Computed values

Within PET-MAD-S 1.6+D3(BJ) (machine-learned potential), InAl3Ga2N6 (P1) is found to have an average volume per atom of 11 Å³/atom.
In experiments on NbCl4 (C2/m), the volume is 24.57 Å³/atom (diffraction). Within vdW-DF-cx, NbCl4 (C2/m) is found to have an average volume per atom of 23 Å³/atom.
Within PET-OMat-S (machine-learned potential), W2CrMoO12 (Imm2) is found to have an average volume per atom of 14 Å³/atom.
Within DFT (PBE), W2MoSi6 (Fmmm) is found to have an average volume per atom of 14 Å³/atom.
Experiment gives Zr2Ni (I4/mcm) a volume of 18.32 Å³/atom (diffraction). Within EAM (force field), Zr2Ni (I4/mcm) is found to have an average volume per atom of 18 Å³/atom.
Experimentally, H4FeO2Cl2 (C2/m) has a volume of 12.57 Å³/atom (diffraction). Within SevenNet-l3i5 (machine-learned potential), H4FeO2Cl2 (C2/m) (remark: doubtful: it relaxed to a cell whose proportions differ from the given one's by over 8%) is found to have an average volume per atom of 13 Å³/atom.
Sn14GeC (F-43m) was studied in DFT (LDA), where its average volume per atom equals 30 Å³/atom.
When Fe3Ge (P63/mmc) is measured, the volume is 12.21 Å³/atom (diffraction). Within SevenNet-l3i5 (machine-learned potential), Fe3Ge (P6_3/mmc) is found to have an average volume per atom of 12 Å³/atom.
Within DFT (PBEsol), ZnCd7S2Se2Te4 (Pm) is found to have an average volume per atom of 29 Å³/atom.
When Ga2S3 (Cc) is measured, the volume is 21.34 Å³/atom (294 K, diffraction). Within MACE-MPA-0 (machine-learned potential), Ga2S3 (Imm2) is found to have an average volume per atom of 23 Å³/atom.
Within DFT (r2SCAN), half-Heusler ScPtSb (F-43m) is found to have an average volume per atom of 21 Å³/atom.
Y4Sb2S3 (P-6m2) was studied in DFT (r2SCAN), where its average volume per atom equals 28 Å³/atom.